{"formula": "La2YLuO6", "sg": "P3m1, No. 156", "case": "-2% (0001) biaxial strain", "xc": "r2SCAN", "remark": "doubtful", "directional harmonic mean hole mass ⟨1/mh*⟩⁻¹ [m0]": 2.027}
{"formula": "PbZnTe2", "sg": "P3m1, No. 156", "xc": "PET-OMat-S (machine-learned potential)", "remark": "without LO-TO splitting", "top zone-centre optical mode [cm⁻¹]": 169}
{"formula": "8H-ZnS", "case": "-4.5% biaxial (0001) strain at constant perpendicular cell length", "xc": "PBEsol", "E(ε) − E(0) [meV/atom]": 52.07, "mean biaxial stress (tension positive) [GPa]": -10.27}
{"formula": "Bi8Te9", "sg": "R-3m, No. 166", "case": "+0.75% (0001) biaxial strain", "xc": "PBE+D3(BJ)", "unit-cell edge length a [Å]": 4.444, "c-axis lattice parameter [Å]": 101.2, "density [g/cm^3]": 8.118, "avg. NN distance rNN [Å]": 3.109, "shortest center-to-vertex distance in the Bi coordination polyhedron [Å]": 3.064, "largest Bi–ligand distance in the first coordination shell [Å]": 3.257, "lab value": "unstrained Bi8Te9 (R-3m): a = 4.425 Å (powder XRD)"}